Computed values

formula  space group  system  expt.  theory  remark  cell volume per atom [Å^3/atom]
SnGeSe2  R-3m  +1% uniaxial strain along [11-20]  -  r2SCAN  -  24.7
tantalum digermanide (TaGe2)  P4/nmm, #129  -  TaGe2 (P6222): volume = 15.79 Å³/atom (diffraction)  PET-OMat-S (machine-learned potential)  -  17.3
nitrogen (N)  C2/c, #15  -  -  r²SCAN+D3(BJ)  -  19.6
V2MoSi5C8  R3m, #160  -  -  r2SCAN  -  11.0
LaBi2O4Cl  P4/mmm  +1% biaxial strain in the (001) plane  -  CHGNet 0.3.0 (machine-learned potential)  -  18.6
ordered SbAsSe1.5Te1.5  R3m, #160  -  -  rev-vdW-DF2  -  27.6
HfVSnS6  Cm, #8  -  -  rev-vdW-DF2  -  20.8
ZrSnSi2O8  I-4  -  -  rigid-ion Morse (force field)  -  10.0
NbRu3  I4/mmm, #139  uniaxial [001] strain of -1.2%  -  optB88-vdW  -  14.8
V2Ga3Si  Fdd2, #43  -  -  r2SCAN  -  16.2
lead scandium niobate (Pb2ScNbO6)  C2/m, #12  -  -  HSE06  -  13.3
ordered Cd0.75Zn0.25S0.75Te0.25  P3m1, #156  -  -  PBEsol  -  25.5
C5H4N2O3S2  P-1, #2  at a pressure of 2 GPa  C5H4N2O3S2 (P-1) at ambient pressure: volume = 11.38 Å³/atom (293 K, diffraction)  MACE-MPA-0+D3(BJ) (machine-learned potential)  doubtful: it relaxed to a cell whose proportions differ from the given one's by over 8%  10.6
Mo2WPt6Cu3  Cmmm, #65  -1% isotropic strain within the (001) plane  -  PBEsol  -  14.0
La2Au6Zn  P-3m1, #164  -  -  PET-MAD-S 1.6 (machine-learned potential)  -  21.6
ordered Sr0.75Ca0.25NiO2  Pm, #6  -  -  SevenNet-l3i5 (machine-learned potential)  -  13.1